Computed values

Within PBE, CrMnO<sub>4</sub> (space group Cmmm) is found to have a density of states within about 0.2 eV of the Fermi level of 0.311 states/eV per atom, a spin polarisation near the Fermi level of -74.29 % and a largest spin moment on one atom of 2.301 μB. A nanosheet of BN (in-plane ε<sub>xx</sub> = ε<sub>yy</sub> = -1.5%) was studied in PBEsol, where its energy relative to the unstrained cell equals 14.52 meV/atom and its mean in-plane stress, positive in tension equals -5.808 N/m. paraelectric LiTaO<sub>3</sub> (uniaxial strain ε = -1% along [0001]) was studied in PBEsol, where its lattice constant a equals 5.199 Å, its lattice constant c equals 13.53 Å, its density equals 7.423 g/cm³, its mean distance to the nearest neighbour equals 1.974 Å, its shortest distance from Ta to its first shell of neighbours equals 1.979 Å and its longest distance from Ta to its first shell of neighbours equals 1.979 Å. When unstrained LiTaO3 (R3c) is measured, the density is 7.5 g/cm³ (single crystal). When unstrained LiTaO3 (trigonal, R-3c) is measured, a = 5.22, c = 13.763 Å. FeNi<sub>3</sub>Si<sub>2</sub> (space group P-3m1) (same cell size and shape as PdNi<sub>3</sub>Si<sub>2</sub>) was studied in PBE, where its mean distance to the nearest neighbour equals 2.389 Å and its mean distance from the Fe site to its 14 nearest neighbours equals 2.641 Å. GeSi<sub>7</sub> (space group I-42m) ((001) in-plane biaxial strain of -0.5%) was studied in GFN1-xTB (tight binding), where its volume equals 22 Å³ per atom. A nanosheet of WPI (in-plane ε<sub>xx</sub> = ε<sub>yy</sub> = -3%) was studied in PBE, where its density of states within about 0.2 eV of the Fermi level equals 0.683 states/eV per atom, its energy relative to the unstrained cell equals 22.23 meV/atom and its mean in-plane stress, positive in tension equals -3.529 N/m. SnPbGeSi<sub>3</sub>N<sub>8</sub> (space group Pm) ((001) in-plane biaxial strain of -2%) was studied in PBE, where its calculated smallest direct gap equals 1.014 eV. Within PET-MAD-S 1.6 (machine-learned potential), WZ InP is found to have a volume of 26 Å³ per atom. When InP (F-43m) is measured, the volume is 25.27 Å³/atom (diffraction). Within PBEsol, rock-salt CaS is found to have a shear modulus (Hill average) of 42.12 GPa, a Young's modulus (Hill average) of 103.0 GPa, an elastic constant C11 of 139.1 GPa, an elastic constant C12 of 23.16 GPa and an elastic constant C44 of 33.95 GPa. delafossite PdCrO<sub>2</sub> (+1.2% shear deformation between [0001] and [1-100]) was studied in PBE (remark: not the ground state), where its mean distance to the nearest neighbour equals 1.994 Å, its shortest distance from Cr to its first shell of neighbours equals 1.983 Å and its longest distance from Cr to its first shell of neighbours equals 1.985 Å. ScTaO<sub>4</sub> (space group Cmc2<sub>1</sub>) ((100) in-plane biaxial strain of +0.8%) was studied in SevenNet-l3i5 (machine-learned potential), where its volume equals 13 Å³ per atom. KBaZrNbO<sub>6</sub> (space group F-43m) was studied in HSE06, where its calculated band gap equals 3.7 eV. ilmenite-type ZnSnO<sub>3</sub> (space group R-3) was studied in PBEsol, where its shear modulus (Hill average) equals 44.45 GPa, its Young's modulus (Hill average) equals 122.2 GPa, its elastic constant C11 equals 293.6 GPa, its elastic constant C12 equals 150.1 GPa and its elastic constant C13 equals 99.03 GPa. Al<sub>4</sub>NPAs<sub>2</sub> (space group Cm) was studied in MACE-MPA-0 (machine-learned potential), where its bulk modulus equals 89 GPa. FeCoNi (space group P3m1) ((0001) in-plane biaxial strain of +1.5%) was studied in PBE, where its strain normal to the (0001) plane equals -0.999 %. Within MACE-MPA-0 (machine-learned potential), PbMg<sub>5</sub>Se<sub>6</sub> (space group P3m1) (remark: without LO-TO splitting) is found to have a highest zone-center phonon of 287 cm⁻¹.